DFT results

crystal  symmetry  case  functional  remark  result  measured
(100)-oriented GaCd2AgSe4 surface  I-42m, tetragonal  6.0 Å thick film  HISS  -  calculated minimum direct energy gap 2.478 eV  bulk GaCd2AgSe4 (Pmn21): band gap 1.7 eV (293 K, optical absorption edge)
K2OsO2Cl4  I4/mmm  -  LDA  -  calculated minimum direct energy gap 1.667 eV  -
TaCaBa2O6  C2/m, monoclinic  neutral vacancy on the Ba sublattice (V_{Ba}), supercell of 30 atoms  r²SCAN  -  mean density of states in a window of roughly ±0.4 eV centred on EF 0.920 states/eV per atom  -
InAsS3  Pnma, orthorhombic  Si at the As position (Si_{As}), substituted fraction x = 1/8  rVV10  doubtful  net spin magnetisation per cell 0.261 Bohr magnetons; largest on-site spin moment 0.026 Bohr magnetons  -
(11-20)-oriented CuSe2 surface  P6_3/mmc, hexagonal  9.5 Å thick film  r²SCAN  -  mean NN distance 2.373 Å; film thickness measured between the outermost atomic centers 7.777 Å; minimum interatomic distance 2.313 Å  -
AlWTa2  P4/mmm, tetragonal  neutral antisite Ta on the Al sublattice (Ta_{Al}), 32-atom supercell, elemental reference states  r²SCAN  -  formation energy E_f 0.59 eV  -
ZnPd4Sr2P3  C222, orthorhombic  Li at the Pd position (Li_{Pd}) (site 1 of 3), substituted fraction x = 1/12  r²SCAN  -  mean density of states in a window of roughly ±0.4 eV centred on EF 0.417 states/eV per atom  -
SrMgAg2Ga2  P-3m1  -  r²SCAN  -  a-axis lattice constant 4.505 Å; c lattice constant 7.481 Å; ρ 5.900 g cm⁻³; mean NN distance 2.793 Å; minimum interatomic distance 2.615 Å  -
V3Ba2O9  P2_1, monoclinic  -  r²SCAN  -  calculated largest gap near EF 1.357 eV; calculated energy gap between occupied and unoccupied states 0.802 eV  -
Pb3Zr5  P6_3/mcm, hexagonal  Sn at the Pb position (Sn_{Pb}), substituted fraction x = 1/12  TM  -  mean density of states in a window of roughly ±0.4 eV centred on EF 0.704 states/eV per atom  -
TiPt7  I4/mmm  -  MEAM (force field)  without LO-TO splitting  ω_max(Γ) 295 cm-1  -
PbB2O3F2  P31m, trigonal  neutral vacancy on the F sublattice (V_{F}), supercell of 24 atoms  HSE06  -  calculated largest gap near EF 4.606 eV; calculated energy gap between occupied and unoccupied states 0.781 eV; net spin magnetisation per cell 1 Bohr magnetons; largest on-site spin moment 0.086 Bohr magnetons  -